Computed values

## ordered MnS₀.₂Se₀.₆Te₀.₂ (R3m)
r²SCAN results
remark: not the ground state
cell volume per atom: 26.4 Å³ per atom

## CdZn₅S₆ (R3m)
optB86b-vdW results
cell volume per atom: 20.6 Å³ per atom

## CdZn3TeSSe2 (Amm2)
r²SCAN results
cell volume per atom: 24.8 Å³ per atom

## vacancy-ordered double perovskite Cs₂ZrI₆
HSE06 results
cell volume per atom: 47.2 Å³ per atom

## V₃ZnC₂ (P6₃/mmc)
PET-MAD-S 1.6 (machine-learned potential) results
cell volume per atom: 10.8 Å³ per atom

## PtTe (R-3m)
rVV10 results
cell volume per atom: 24.4 Å³ per atom
experiment: volume 22.65 Å³/atom (diffraction)

## PbSiGe₆ (I-4), +2% (001) biaxial strain
r²SCAN results
cell volume per atom: 24.9 Å³ per atom

## MgScZn₄ (Pmmm)
SOGGA11 results
cell volume per atom: 18.6 Å³ per atom